Measurements on CoSi2 (Fm-3m) at ambient pressure find a volume of 12.87 Å³/atom (diffraction).
Q: What does PET-OMAD-S (machine-learned potential) give for CaF2-type cobalt disilicide (pressurized to 4.5 GPa)?
A: The atomic volume is 12.2 Å3/atom.

Task: estimate the DFT (PBE) result for YLaN2 [P4/mmm].
Answer: atomic volume 17.0 Å3/atom

Task: estimate the DFT (PBEsol) result for Ga₆InAs₇ [R3m].
Answer: atomic volume 23.5 Å3/atom

Task: estimate the DFT (PBE) result for ordered Mg₀.₁₂₅Zn₀.₈₇₅O [Pm] (biaxial ε_∥ = +1.6%, (010) plane).
Answer: atomic volume 12.6 Å3/atom

Task: estimate the r2SCAN meta-GGA result for Zn₂AgMn₃ [Cmmm].
Answer: atomic volume 15.1 Å3/atom

Experiment gives BiOI (P4/nmm) a volume of 24.16 Å³/atom (diffraction).
Q: What does PBE+D3(BJ) give for tetragonal bismuth oxide iodide [P4/nmm]?
A: The atomic volume is 24.3 Å3/atom.

Q: What does r2SCAN meta-GGA give for ordered Sn₀.₅Si₀.₅O₂ [C2/m]?
A: The atomic volume is 18.8 Å3/atom.

In experiments on unstrained LiTaO3 (R3c), the volume is 10.57 Å³/atom (293 K, diffraction).
Q: What does SevenNet-l3i5+D3(BJ) (machine-learned potential) give for ferroelectric lithium tantalate (biaxial ε_∥ = +1.2%, (0001) plane)?
A: The atomic volume is 10.8 Å3/atom.

Task: estimate the PET-OMAD-S (machine-learned potential) result for TaHfN₂ [P-6m2] (ε_[0001] = +1%, uniaxial).
Answer: atomic volume 10.9 Å3/atom

Experiment gives K2TeBr6 (Fm-3m) a volume of 34.47 Å³/atom (diffraction).
Q: What does PET-MAD-S 1.6 (machine-learned potential) give for cubic K2TeBr6 [Fm-3m]?
A: The atomic volume is 34.4 Å3/atom.

Task: estimate the r2SCAN+D3(BJ) result for ordered GaTe₀.₇₅Se₀.₂₅ [P-6m2].
Answer: atomic volume 29.0 Å3/atom

Q: What does PET-OMat-S (machine-learned potential) give for TaBiBa₂O₆ [P4/mmm]?
A: The atomic volume is 16.3 Å3/atom.

Task: estimate the DFT (PBEsol) result for Ni₂BaAsSb [I4mm] (ε_[001] = +3%, uniaxial).
Answer: atomic volume 21.2 Å3/atom

Task: estimate the CHGNet 0.3.0 (machine-learned potential) result for TiWO₄ [Cmmm] (remark: doubtful: it relaxed to a cell whose proportions differ from the given one's by over 8%).
Answer: atomic volume 11.5 Å3/atom

Task: estimate the DFT (PBEsol) result for ordered Sn₀.₅Si₁.₅GeC [Pm].
Answer: atomic volume 16.5 Å3/atom

Task: estimate the PET-OMat-S (machine-learned potential) result for Na2NiCoAs2 [P-4m2].
Answer: atomic volume 18.1 Å3/atom

Q: What does PBE+D3(BJ) give for InBSb₂ [P3m1]?
A: The atomic volume is 25.7 Å3/atom.

Q: What does DFT (PBEsol) give for ordered Sc₀.₇₅Al₀.₂₅N [R-3m]?
A: The atomic volume is 10.4 Å3/atom.

Task: estimate the r2SCAN meta-GGA result for Sr2BiTaO6 [P4/mmm].
Answer: atomic volume 15.3 Å3/atom

When unstrained Fe2RbS3 (Cmcm) is measured, the volume is 23.52 Å³/atom (diffraction).
Q: What does MACE-MPA-0 (machine-learned potential) give for Fe₂RbS₃ [Cmcm] (ε_[100] = -0.8%, uniaxial)?
A: The atomic volume is 22.0 Å3/atom.

Task: estimate the DFT (PBE) result for PbSi2Ge3 [Cm].
Answer: atomic volume 25.3 Å3/atom

Task: estimate the PET-MAD-S 1.6 (machine-learned potential) result for VScSiGe [Pmc2₁].
Answer: atomic volume 15.9 Å3/atom

Q: What does PBE+U give for Au₉Pd₁₃Eu₄ [P-6m2]?
A: The atomic volume is 20.6 Å3/atom.

Q: What does MACE-MPA-0 (machine-learned potential) give for SnGeC14 [P-4m2] (-0.5% biaxial strain in the (001) plane)?
A: The atomic volume is 7.3 Å3/atom.

Q: What does PBE+D3(BJ) give for HgCd₂Br₃I₃ [I-4m2]?
A: The atomic volume is 33.4 Å3/atom.

Experimentally, SiO2 (P42/mnm) at ambient pressure has a volume of 7.75 Å³/atom (diffraction).
Q: What does non-SCC DFTB (tight binding) give for stishovite (silicon dioxide) (pressurized to 6 GPa)?
A: The atomic volume is 7.4 Å3/atom.

Experimentally, MgO (Fm-3m) has a volume of 9.33 Å³/atom (298 K, diffraction).
Task: estimate the optB88-vdW result for magnesia (MgO) [P4/mmm].
Answer: atomic volume 15.8 Å3/atom

Task: estimate the r2SCAN meta-GGA result for PbCdSeTe [R3m].
Answer: atomic volume 36.6 Å3/atom

Task: estimate the PET-OMat-S (machine-learned potential) result for Cr₄TiC₅ [R-3m].
Answer: atomic volume 8.8 Å3/atom

Q: What does DFT (PBEsol) give for AlGaCu [Fmmm]?
A: The atomic volume is 14.7 Å3/atom.

Q: What does DFT (PBE) give for Al₃CuNiRu₃ [Amm2] (biaxial ε_∥ = -0.5%, (001) plane)?
A: The atomic volume is 13.0 Å3/atom.

Task: estimate the r2SCAN meta-GGA result for Pb₂OsLiO₆ [Fm-3m].
Answer: atomic volume 12.3 Å3/atom